We ran PBE on Ag (Fm-3m) and found that its volume per atom is 17.8 Å^3/atom. As measured, it has a volume of 17.06 Å³/atom (diffraction).
We ran r2SCAN on trigonal In2GaP2Bi (No. 156) and found that its volume per atom is 27.6 Å^3/atom.
When Ti4MoCN4 (Imm2) is calculated with PBE, the volume per atom is 9.8 Å^3/atom.
When body-centered cubic Al is calculated with rSCAN, the volume per atom is 16.2 Å^3/atom. Experimentally, Al (Fm-3m) has a volume of 16.60 Å³/atom (diffraction).
We ran r2SCAN on tetragonal CsGeBrI2 (No. 123) and found that its volume per atom is 39.5 Å^3/atom.
When monoclinic AgAlMo2O8 (No. 13) is calculated with PET-MAD-S 1.6 (machine-learned potential), the volume per atom is 11.4 Å^3/atom.
We ran LDA on rhombohedral MgZnSn2O6 (No. 146) and found that its volume per atom is 10.9 Å^3/atom.
When trigonal Si2C (No. 156) (at 2 GPa) is calculated with PBEsol, the volume per atom is 12.4 Å^3/atom.